DFT results

Experimentally, FeP4 (P21/c) has a band gap of 0.32 eV (monoclinic, 300 K, thermal gap, twice the resistivity activation energy, resistivity vs temperature).
Task: estimate the r2SCANh result for α-FeP4 (structure from r2SCAN relaxation).
Answer: calculated minimum vertical gap between the valence and conduction bands 2.01 eV

In experiments on SnIrZr (P-62c), a = 7.321, c = 7.322 Å (single crystal, single-crystal X-ray diffraction).
Q: What does LAK give for SnIrZr (space group P-62c)?
A: The a-axis length is 7.417 angstrom and the lattice parameter c is 7.503 angstrom.

Experimentally, Bi (R-3m) has a volume of 35.38 Å³/atom (diffraction).
Task: estimate the HSE06+D3 result for rhombohedral Bi (space group R-3m).
Answer: cell volume per atom 33 Å3/atom

As measured, AgSbO3 (Fd-3m) has a = 10.32 Å (pyrochlore type, X-ray powder diffraction).
Q: What does rVV10 give for cubic pyrochlore AgSbO3?
A: The a-axis length is 10.462 angstrom.

In experiments on KI (Fm-3m), the volume is 44.09 Å³/atom (diffraction).
Task: estimate the r2SCAN+D4 result for NaCl-type KI.
Answer: cell volume per atom 44 Å3/atom

Experiment gives FePS3 (C2/m) a volume of 19.57 Å³/atom (diffraction).
Q: What does PBE+U give for FePS3 (space group C2/m)?
A: The cell volume per atom is 23 Å3/atom.

As measured, SrC2 (I4/mmm) has a = 4.12, c = 6.72 Å (CaC2 type).
Q: What does PBE+D3 give for CaC2-type SrC2?
A: The a-axis length is 4.077 angstrom and the lattice parameter c is 6.766 angstrom.

Experimentally, USi3 (Pm-3m) has a formation enthalpy of -130.5 kJ/mol (cubic, 298 K).
Task: estimate the HSE06, corrected for spin-orbit coupling result for USi3 (space group Pm-3m).
Answer: formation energy per atom -0.5 eV/atom

Task: estimate the hybrid DFT (HSE06) result for InTbO3 (space group P6_3cm) (structure from r2SCAN relaxation) (remark: 4f levels left out).
Answer: calculated band-gap energy 3.5 eV

Task: estimate the rVV10 result for kesterite ZnCu2GeS4.
Answer: cell volume per atom 19 Å3/atom

Q: What does optB88-vdW give for FeGe2 (space group I4/mcm)?
A: The formation energy per atom is 0.0 eV/atom.

Experiment gives SbTeI (C2/m) a volume of 34.63 Å³/atom (diffraction).
Task: estimate the vdW-DF-cx result for SbTeI (space group C2/m).
Answer: cell volume per atom 34 Å3/atom